Simulation summary

At the HSE06@PBE level, Al$_3$InP$_4$ [Cm, #8] shows a calculated band gap E$_g$ of 2.4 eV.
At the PBE level, Al$_6$MoTi [C2/m, #12] (remark: without LO-TO splitting) shows a highest Γ-point phonon frequency of 361 1/cm.
According to rev-vdW-DF2, a sheet of HfTiSe2Te2 [Pm] (1 layer) (remark: doubtful) has a workfunction of 5.1 eV.
According to TPSS, BaSr2Zr2SnO9 [Cmmm] has a calculated band gap E$_g$ of 3.9 eV.
According to r2SCAN, a (11$\bar{2}$0)-oriented Mg$_3$SSe$_2$ surface [P3m1, #156] (8.3 Å thick film) has a CBM depth below vacuum of 3.0 eV.
According to LDA, Pt substituting for Ir in PdCoIr2Si8 [Cmmm] (1 in 4) has a cell parameter a of 7.903 Å, a unit-cell edge length b of 11.19 Å, a lattice parameter c of 3.919 Å, an average distance from the dopant site to its 8 nearest neighbors of 2.473 Å and a relative change in volume per atom of 0.391 %.
At the revPBE level, Mn$_3$MgCaO$_8$ [Cm, #8] shows a largest local magnetic moment (spin contribution) of 2.423 Bohr magnetons.
At the MACE-MPA-0 (machine-learned potential) level, neutral copper on the sulfur site (next to 3 Cu) in TiCuNa$_2$S$_4$ [P$\bar{6}$m2, #187] (32-atom cell, chemical potentials of the pure elements) shows an E$_{form}$ of 2.3 eV.
At the PBEsol level, a neutral Pt-on-Y antisite in YPt2Si2 [P4/nmm] (30-atom cell) (remark: doubtful: the average over energy may be far from the value at the Fermi level itself, and can even change the other way) shows a DOS within ~0.4 eV of E$_F$ of 0.409 states/eV per atom.
According to PBEsol, I substituting for Br in AgNaBr2 [R-3m] (1 in 14) has an energy of substitution of 0.4 eV.
At the HSE06@PBE level, a (100)-oriented GeSi$_3$ surface [C2/m, #12] (film thickness: 6.3 Å, termination: H) shows a calculated direct gap E$_g$,dir of 2.084 eV.
According to PBE, the (100) surface of TlGaSe2 [I4/mcm] (3.9 Å film) has a CBM depth below vacuum of 4.5 eV.
At the HSEsol level, a (100)-oriented hafnium titanate surface [I$\bar{4}$m2, #119] (7.8 Å thick film) shows a calculated direct gap E$_g$,dir of 4.909 eV.
According to PBE, platinum on a lattice site in nickel [Fm$\bar{3}$m, #225] (1 out of 27) has an energy of substitution of -0.2 eV.
According to HSE06@PBE, SnSSe [P3m1, #156] has a calculated band gap E$_g$ of 1.2 eV. In experiments on SnSSe (alloy, P-3m1), the band gap is 1.59 eV (nanostructure, diffuse reflectance).
At the SevenNet-l3i5+D3(BJ) (machine-learned potential) level, InAlO3 [Imma] shows a θ$_D$ from elastic constants of 618.5 K.
According to HSE06@PBE, the (010) surface of InGa2P3 [Imm2] (5.9 Å film) has a calculated direct gap E$_g$,dir of 1.535 eV.
At the PBE+D3(BJ) level, MoSeTe [P2$_1$/m, #11] shows a mean interlayer distance of 6.488 Å.
At the MACE-MPA-0 (machine-learned potential) level, an arsenic-for-sulfur substitution in a sheet of stannic sulfide (1 out of 24) shows an energy of substitution of 1.5 eV.
According to PBE, RuRhAl2 [P4/mmm] has an incompressibility of 199 GPa.
According to PW91, a (010)-oriented SnGe$_2$SeTe$_2$ surface [Cm, #8] (4.2 Å thick film) has an ionisation energy of 4.5 eV.
At the PW91 level, the (001) surface of scheelite-type BaWO4 [I41/a] (9.7 Å film) shows a calculated direct gap E$_g$,dir of 4.478 eV.
According to HSE06, SiGe [P$\bar{6}$m2, #187] has a calculated largest eigenvalue gap in the neighborhood of the Fermi level of 1.068 eV and a calculated electronic gap between occupied and empty levels of 1.068 eV. As measured, Si0.5Ge0.5 (alloy, amorphous) has an optical gap of 1.45 eV (film, hydrogenated a-Si,Ge:H, about 50 at.% Ge, glow discharge, Tauc plot).
At the HSE06 level, a (11$\bar{2}$0)-oriented SnSi$_2$ surface [P$\bar{3}$m1, #164] (film thickness: 6.2 Å, termination: H) shows a CBM depth below vacuum of 3.2 eV.
According to r2SCAN, a neutral S-on-Mo antisite in MoVS2Se2 [P-6m2] (24-atom cell, from the pure elements) (remark: doubtful: it includes the strain energy of another functional's geometry) has an E$_{form}$ of 6.2 eV.
According to WC, neutral hydrogen in an interstitial position in Ga$_3$AsSb$_2$ [Cm, #8] (30-atom cell, chemical potentials of the pure elements) (remark: doubtful: it includes the strain energy of another functional's geometry) has an E$_{form}$ of 0.8 eV.
At the PBEsol level, Fe substituting for Pd in PtPdSi2 [P21/m] (under -3% of biaxial strain in the (010) plane (on the ordered crystal's own axes), 1 in 8) shows an energy of substitution of -0.1 eV.
According to r2SCAN, a neutral vacancy on the titanium sublattice in NbTiCN [P$\bar{1}$, #2] (32-atom cell, chemical potentials of the pure elements) has an E$_{form}$ of 4.3 eV.
At the PET-OMat-S (machine-learned potential) level, Ag$_2$LiBr$_3$ [Cmmm, #65] shows an E$_f$ of -0.8 eV per atom.
At the LDA level, NbTiCa$_2$O$_6$ [P4/mmm, #123] (remark: doubtful: it includes the strain energy of another functional's geometry) shows an E$_f$ of -3.4 eV per atom.
At the MACE-MPA-0+D3(BJ) (machine-learned potential) level, ZnCdSiO$_4$ [I2$_1$2$_1$2$_1$, #24] shows an E$_f$ of -2.1 eV per atom.
According to SevenNet-l3i5 (machine-learned potential), a (010)-oriented TiHfSi$_4$ surface [Amm2, #38] (3.6 Å thick film) has a surface energy of 2.0 J/m².